Task: estimate the DFT-r2SCAN result for a neutral O vacancy in HgTi(BO3)2 (R-3).
Answer: change of the net moment by a vacancy 0.00 μB

Task: estimate the RPBE result for the (150) surface of LaPdIn4 (Cmcm).
Answer: work function 3.7 eV

Task: estimate the r2SCAN+rVV10 result for the (110) surface of HfZr4O (C2/c).
Answer: surface energy 2.2 J/m²

Q: What does DFT-r2SCAN give for intermetallic TbNi3Cu2 (30-31) (P6/mmm) (spin polarization neglected)?
A: The work function is 4.0 eV.

Task: estimate the HSE06, as a correction to r2SCAN+rVV10 result for silicon monoselenide (010) (Cmc21).
Answer: ionisation energy by HSE06 5.08 eV and electron affinity by HSE06 at the most stable face 4.06 eV

Q: What does an optimally tuned hybrid with spin-orbit coupling give for Au2SbS2 (C2/m)?
A: The calculated band gap is 1.4 eV.

Task: estimate the DFT-r2SCAN result for a (001) slab of La2Ni4CuGe3 (lanthanum nickel copper germanide) (P4mm).
Answer: surface energy 1.2 J/m²

Q: What does the study of a defect (r2SCAN+rVV10, along one configuration coordinate) give for the Ni_Cu defect in GaCuTeSe (I212121)?
A: The room-temperature width of the acceptor's emission band is 0.17 eV.

Q: What does RPBE give for intermetallic Ti2WIn (001) (P4/mmm)?
A: The adsorption energy of H by RPBE is -0.71 eV, the adsorption energy of OH by RPBE is -1.438 eV and the adsorption energy of H less that of OH by RPBE is 0.73 eV.

Task: estimate the DFT-r2SCAN result for anti-Ruddlesden-Popper Sr4Sb2O (I4/mmm).
Answer: volume 31 Å³ per atom

Q: What does r2SCAN+rVV10 give for intermetallic TiTa6Re5 (Cmmm)?
A: The bulk modulus is 277 GPa.

Q: What does DFT-r2SCAN give for ordered Tl3Hg0.125Zn0.875Cl5 (100) (I-4m2)?
A: The surface energy is 0.2 J/m².

Q: What does DFT-r2SCAN give for intermetallic PrZn11 (I41/amd)?
A: The formation energy is -0.3 eV per atom.

Task: estimate the DFT-r2SCAN result for ordered AgCd0.5Zn0.5 (102) (P4/mmm).
Answer: work function 4.5 eV

Q: What does DFT-r2SCAN give for dilithium oxalate (P21/c)?
A: The shear modulus is 22 GPa and the Young's modulus is 53 GPa.

Q: What does DFT-HSE06 give for Ge3Sb2O9 (P63/m)?
A: The calculated band gap is 4.5 eV.

Q: What does r2SCAN+rVV10 give for SnIrSe (tin iridium selenide) (P21/c)?
A: The volume is 20 Å³ per atom.

Q: What does DFT-r2SCAN give for BaMnS2 (barium manganese sulfide) (Pnma)?
A: The largest atomic moment is 4.01 μB, the magnetisation is 0.00 T and the lead of parallel spins over the best other order is -152 meV per magnetic atom.

Q: What does DFT-r2SCAN give for AgSbSO2F6 (P21/c)?
A: The formation energy is -1.9 eV per atom.

Q: What does DFT-HSE06 give for In3CuSb2Te2 (P-4m2)?
A: The calculated least direct gap is 0.54 eV and the calculated band gap with spin-orbit coupling is 0.30 eV.

Q: What does DFT-r2SCAN give for AlB2-type titanium diboride?
A: The volume is 9 Å³ per atom.
When it is measured, the volume is 8.55 Å³/atom (diffraction).

Task: estimate the DFT-HSE06 result for CuCd2GaSe4 (copper cadmium gallium selenide) (I-42m).
Answer: volume 25 Å³ per atom

Q: What does DFT-r2SCAN give for Li5PtZn2 (Pbam)?
A: The volume is 15 Å³ per atom.

Q: What does DFT-r2SCAN give for intermetallic Hf2Au (103) (I4/mmm)?
A: The surface energy is 1.8 J/m².